Simulation summary

Compound; Space group; System; Method; Volume [Å³ per atom]; experiment
MnP-type VS; -; under biaxial strain of +1% in the (001) plane; CHGNet 0.3.0 (machine-learned potential); 13.6; unstrained VS (Pnma): volume 14.11 Å³/atom (diffraction)
LaCd2; Fd-3m; -; OFR2; 25.1; -
Ag4Rb3KSe4; I4mm; -; PET-MAD-S 1.6 (machine-learned potential); 27.8; -
YLaO2Se; I4mm; -; TM; 18.9; -
Cs2Pb2I5Br; Amm2; -; BEEF-vdW; 50.6; -
AlGa3P2Sb2; R3m; uniaxial strain ε = -2.4% along [11-20]; CAM-B3LYP+SOC; 24.1; -
TaAlBa2O6; Fm-3m; -; SG4; 12.5; -
GeSi3; Cmcm; under biaxial strain of -1.5% in the (001) plane; Tersoff (force field); 20.2; -
L12 Ni3V; Pm-3m; -; MS1; 11.0; Ni3V (I4/mmm): volume 11.31 Å³/atom (diffraction)
AlBiO4; Cmcm; -; SevenNet-l3i5 (machine-learned potential); 12.4; -
SnTaV2; Cmcm; under biaxial strain of -0.75% in the (001) plane; HSE06; 15.9; -
Zn2HgS3; Cm; -; r²SCAN; 21.6; -
Ti3YB8; P6/mmm; -; PBEsol; 9.2; -
nitratine (NaNO3); -; -; PBEsol; 12.5; volume 12.48 Å³/atom (293 K, diffraction)
Al2Ga2N3Sb; C2; -; PET-OMAD-S (machine-learned potential); 14.3; -
In3NAs2; P3m1; uniaxial strain ε = +3% along [0001]; SevenNet-0 (machine-learned potential); 25.0; -
GaRhS; Pmn21; uniaxial strain ε = +1% along [010]; HISS; 16.0; -
LaBN2; R-3m; -2.25% biaxial strain in the (10-10) plane; PBEsol; 16.0; unstrained LaBN2 (P-1): volume 12.64 Å³/atom (diffraction)
SrAuSb; F-43m; -; PBEsol; 27.7; SrAuSb (P63/mmc): volume 27.40 Å³/atom (diffraction)
In2BaSe2Te2; Cccm; -; PBEsol; 33.9; -
MoW3O12; P1; -; PET-OMat-S (machine-learned potential); 14.2; -
GaB3Sb2As2; Cm; -; SOGGA; 17.6; -
10H-SiC; P3m1; -1% uniaxial strain along [0001]; PBEsol; 10.3; unstrained SiC (P3m1): volume 10.34 Å³/atom (diffraction)
Rb2Ra2O3; C2/m; -; r²SCAN; 27.2; -
AlGa3Sb4; P-43m; P = 8 GPa; PBEsol; 25.6; -
Zn2NaK3Se4; Cm; -; r²SCAN; 28.1; -
wurtzite ZnO; P63mc; under biaxial strain of -2.25% in the (10-10) plane; PBEsol; 11.5; unstrained ZnO (P63mc): volume 11.90 Å³/atom (293 K, diffraction)
TaWS3Se; P3m1; -; r2SCAN+rVV10; 19.4; -
SnHf2S2Se4; P3m1; -; r2SCAN+D3(BJ); 24.6; -
Mo3IrRhAl3; P3m1; -; PET-OMAD-S (machine-learned potential); 15.4; -
2H-SiGe; -; P = 4 GPa; r²SCAN; 20.4; -
Ruddlesden-Popper SnBa2O4; -; -; MS1; 16.6; volume 16.17 Å³/atom (diffraction)